DFT results

Q: What does r²SCAN give for the (111) surface of orthorhombic-I ZrO2 (Pbca)?
A: The surface energy is 1.49 J/m².
In the lab, ZrO2 (phase not stated) shows a mean surface energy of 0.6 J/m².

Task: estimate the r²SCAN result for cubic GaAuZr (#216).
Answer: formation energy -0.65 eV per atom

Task: estimate the r2SCAN+U result for cubic V2SiO4 (#227).
Answer: formation energy -2.61 eV per atom

Q: What does r2SCAN+rVV10 give for orthorhombic GaIn3LiP3TeS (#44)?
A: The volume is 24.9 Å³ per atom.

Task: estimate the r²SCAN result for trigonal Ti3Al2Si2O13 (#149).
Answer: shear modulus 94 GPa and Young's modulus 242 GPa

Q: What does r²SCAN give for trigonal InZn2Ag3 (#164)?
A: The magnetic moment is 0.00 μB per atom.

Task: estimate the r²SCAN result for orthorhombic Sn6Fe2Mn4Er(001) (#35).
Answer: surface energy 0.89 J/m²

Q: What does r²SCAN give for ThCr2Si2-type Co2TlS2?
A: The largest atomic moment is 2.17 μB, the magnetisation is 0.00 T, the size of the spin polarisation at Fermi level is 0.00 % and the lead of parallel spins over the best other order is -8 meV per magnetic atom.
In experiments on it, the ordered moment is 0.82 μB (for Co, saturated moment per Co) and the net moment is 0.328 μB/atom (from the saturation magnetisation).

Task: estimate the r2SCAN+U result for MoO2F (P63/m) (remark: the magnetic order is undecided).
Answer: largest atomic moment 0.43 μB, magnetisation 0.06 T and lead of parallel spins over the best other order 0.0 meV per magnetic atom

Q: What does r²SCAN give for orthorhombic HfLa2O5 (#62)?
A: The shear modulus is 55 GPa and the Young's modulus is 143 GPa.

Q: What does r²SCAN give for tetragonal AlAu5Cu4 (#83)?
A: The spin polarisation of the current, negative for the minority spin is 0.00 %, the lowest plasma frequency of any direction is 7.65 eV, the highest plasma frequency of any direction is 7.77 eV, the resistivity times mean free path is 9.3 10⁻¹⁶ Ω m², the resistivity times mean free path, along the best axis is 9.1 10⁻¹⁶ Ω m² and the resistivity times mean free path, along the worst axis is 9.5 10⁻¹⁶ Ω m².

Task: estimate the r²SCAN result for cubic perovskite CoCaH3(211).
Answer: ionization energy 3.69 eV

Q: What does AMSET without the carriers' screening of phonons (r2SCAN's bands fitted to HSE06's, with spin-orbit coupling) give for TlGaTe2 (I4/mcm) (temperature: 600, bands: hse06, carriers: electrons, doping: 19)?
A: The mobility of electrons at 600 K by AMSET is 12 cm²/(V s), the mobility of electrons at 600 K by AMSET along the second-best axis is 12 cm²/(V s), the share of polar phonons in the pure crystal's scattering of electrons at 600 K is 97 %, the rate at which polar phonons scatter electrons in the pure crystal at 600 K is 253.6 per ps, the mobility with 10¹⁹ electrons per cm³ at 600 K by AMSET is 12 cm²/(V s) and the conductivity with 10¹⁹ electrons per cm³ at 600 K by AMSET is 19 S/cm.

Task: estimate the r²SCAN result for cubic NiMgCa4 (#216).
Answer: mean ε2 of the transitions between bands from 800 to 2500 nm 31.5, mean absorption of a small sphere in water from 700 to 1350 nm 5.8 μm² per μm³ and mean absorption of a small sphere in water from 400 to 700 nm 42.3 μm² per μm³

Q: What does r²SCAN give for tetragonal AgCuMg2Sb2 (#120)?
A: The shear modulus is 29.6 GPa and the Young's modulus is 77.6 GPa.

Q: What does r²SCAN give for cubic ZnPtV6 (#200)?
A: The bulk modulus is 169 GPa.

Q: What does r²SCAN give for monoclinic Nb3Ta2Cs5O10F10 (#7) (remark: without LO-TO splitting)?
A: The highest zone-center phonon is 946 cm⁻¹.

Q: What does PBEsol, with the gap widened to HSE06's give for RbRhTe2 (R-3m) (carriers: electrons)?
A: The electronic permittivity with the gap widened to HSE06's is 13.2 and the static permittivity with the gap widened to HSE06's is 15.4.

Task: estimate the a photodiode's simulation (drift-diffusion from r2SCAN and HSE06, with an input set by hand) result for orthorhombic Ga2Sr2O5 (#46) (wavelength: 248, thickness: 2000, diameter: 80, bias: 5, gap: HSE06, bands: semilocal, shift: 0.57) (remark: with an input set by hand).
Answer: photodiode bandwidth 4.93 GHz, quantum efficiency at 248 nm 100 %, bandwidth-efficiency product 4.93 GHz and saturation current density 699.1 A/cm²

Task: estimate the r2SCANh result for rhombohedral Ni3TeO6 (#146) (remark: the magnetic order is undecided).
Answer: magnetic moment 0.00 μB per atom

Task: estimate the vdW-DF3-opt2 result for 1T-NbTe2 (P-3m1).
Answer: magnetic moment 0.00 μB per atom

Task: estimate the BSE on r2SCAN result for tetragonal IOF5 (#79).
Answer: linear dichroism of the O K edge 10.14 Mb and depth of the O K edge's first peak under the conduction band by the Bethe-Salpeter equation 5.1 eV

Task: estimate the r²SCAN result for triclinic Sc7O2N5 (#2).
Answer: width of the clear window above the lowest plasmon 1.15 eV, width of the hyperbolic range of photon energy 0.00 eV, chroma C* 51, lightness L* 30, redness a* 47 and yellowness b* -18

Task: estimate the r2SCANh result for Si2C (P43212).
Answer: static dielectric constant 16.8

Q: What does r²SCAN give for wurtzite InSb(21-30) (#186)?
A: The surface energy is 0.39 J/m².

Task: estimate the r²SCAN result for the (100) surface of rock-salt SnP (Fm-3m).
Answer: work function 4.35 eV

Q: What does r²SCAN give for triclinic Mo4SrO8 (#2)?
A: The bulk modulus is 108 GPa.

Q: What does r2SCAN+rVV10 give for rhombohedral Be2N5H3B4F4 (#146)?
A: The volume is 9.9 Å³ per atom.

Q: What does r2SCAN, from the optical spectrum give for rhombohedral Al9Ga6Mg3Sc2 (#166)?
A: The plasma energy of the free electrons is 4.85 eV.

Q: What does r²SCAN give for tetragonal NbZrC2 (#129)?
A: The phonon-limited resistivity at 300 K along the best direction in r2SCAN is 33.95 μΩ cm, the ratio of the highest to the lowest resistivity by direction in r2SCAN is 1.84, the phonon-limited resistivity at 77 K by Ziman's formula in r2SCAN is 7.80 μΩ cm, the rise of the phonon-limited resistivity with temperature at 300 K in r2SCAN is 0.389 % per K, the Drude lifetime of the electrons at 300 K in r2SCAN is 3.5 fs and the plasma energy in r2SCAN is 5.33 eV.

Task: estimate the r²SCAN result for monoclinic CrGa5Mn4Li5Te15 (#8) (temperature: 300).
Answer: share of the heat-carrying phonons' scattering that is by four-phonon collisions at 300 K by the Boltzmann equation in r2SCAN 16.3 % and free path beyond which half of the heat is carried at 300 K by the Boltzmann equation in r2SCAN 20.6 nm

Q: What does r²SCAN give for rhombohedral SnPdMg(11-20) (#166)?
A: The surface energy is 0.96 J/m².